First-principles data

Task: estimate the r²SCAN+rVV10 result for RbAuSnSe₃ (C2/m).
Answer: E_f -0.64 eV per atom

Task: estimate the r²SCAN+rVV10 result for Li₆CdPb (R3̄m).
Answer: E_f -0.27 eV per atom

Q: What does r²SCAN+rVV10 give for Ba₂Zn₃ (Immm)?
A: The E_f is -0.21 eV per atom.

Task: estimate the HSE06+D3 result for Ag2SnSe2S (Cmc21).
Answer: E_f -0.27 eV per atom

Q: What does r2SCAN meta-GGA give for HgZn3Se4 (P-43m)?
A: The E_f is -0.69 eV per atom.

Task: estimate the r2SCAN meta-GGA result for defect chalcopyrite ZnGa₂S₄.
Answer: E_f -0.89 eV per atom

Task: estimate the r2SCAN meta-GGA result for LaNi₂Rh₃ (Cmmm).
Answer: E_f -0.29 eV per atom

Q: What does r2SCAN meta-GGA give for fluorite-type CuAl2 (Fm-3m)?
A: The E_f is -0.21 eV per atom.
Measurements on CuAl2 (θ, I4/mcm) find a formation enthalpy of -40.2 kJ/mol.

Q: What does r2SCAN meta-GGA give for Ca₁₆CuSi₇O₃₂ (P1)?
A: The E_f is -3.13 eV per atom.

Q: What does HSEsol give for Tl₂₄Hg₇CdBr₄₀ (I4̄m2)?
A: The E_f is -0.78 eV per atom.

Q: What does r²SCAN+rVV10 give for Ca2InCl5 (Cmcm)?
A: The E_f is -2.32 eV per atom.

Q: What does r2SCAN meta-GGA give for LaPd₂In₂ (P2₁/m)?
A: The E_f is -0.76 eV per atom.

Q: What does r²SCAN+U give for Ti4VO8 (P1)?
A: The E_f is -2.95 eV per atom.

Q: What does r²SCAN+U give for Mo₂O₅ (P4/n)?
A: The E_f is -1.84 eV per atom.

Task: estimate the r2SCAN meta-GGA result for ReCu₆₃ (Fm3̄m).
Answer: E_f 0.03 eV per atom

Task: estimate the HSEsol result for LiAlTe₂ (I4̄2d).
Answer: E_f -0.84 eV per atom

Task: estimate the r²SCAN+rVV10 result for PdInSb (P42/mmc).
Answer: E_f -0.39 eV per atom

Task: estimate the r2SCAN meta-GGA result for Pd₂Zn (Pnma).
Answer: E_f -0.48 eV per atom

Task: estimate the r²SCAN+rVV10 result for Ge₂Te₂Se (Fdd2).
Answer: E_f -0.12 eV per atom

Task: estimate the r2SCAN meta-GGA result for rutile NbO₂.
Answer: E_f -2.74 eV per atom
As measured, it has a formation enthalpy of -797 kJ/mol (rutile type).

Q: What does r2SCAN meta-GGA give for Hf6C5O (C2/m)?
A: The E_f is -1.42 eV per atom.

Task: estimate the r2SCAN meta-GGA result for LaNdAl₆ (P6̄m2).
Answer: E_f -0.48 eV per atom

Q: What does r2SCAN meta-GGA give for Y₅Ge₂O₁₂ (C2/m)?
A: The E_f is -3.15 eV per atom.

Q: What does r2SCAN meta-GGA give for K3YF6 (P21/c)?
A: The E_f is -3.59 eV per atom.

Q: What does r²SCAN+rVV10 give for SnTa₃S₆ (P6₃/mcm)?
A: The E_f is -1.15 eV per atom.

Q: What does r2SCAN meta-GGA give for cubic PbTiO3 (Pm-3m)?
A: The E_f is -2.51 eV per atom.
As measured, PbTiO3 (P4mm) has a formation enthalpy of -1194 kJ/mol (298 K, Kubaschewski's thermochemical tables).

Q: What does r²SCAN+rVV10 give for Cu3VTe2Se2 (Cmm2)?
A: The E_f is -0.41 eV per atom.

Q: What does r²SCAN+U give for NiRh₂O₄ (I4₁md)?
A: The E_f is -1.00 eV per atom.

Task: estimate the r²SCAN+rVV10 result for La₂GeS (I4₁/amd).
Answer: E_f -1.76 eV per atom

Q: What does r2SCAN meta-GGA give for In₇Ga₂₄VN₃₂ (P4̄3m)?
A: The E_f is -0.48 eV per atom.

Q: What does r2SCAN meta-GGA give for Na₆MgTi₃Si₂O₈(PO₄)₄ (P1)?
A: The E_f is -2.75 eV per atom.

Task: estimate the r2SCAN meta-GGA result for PdPt₄ (I4/m).
Answer: E_f -0.02 eV per atom